First-principles data

| Crystal | Space group | Functional | Volume per atom [Å³ per atom] | experiment |
|---|---|---|---|---|
| Bi2O2Se | I4/mmm, No. 139 | r²SCAN+D4 | 18.4 | volume 18.49 Å³/atom (diffraction) |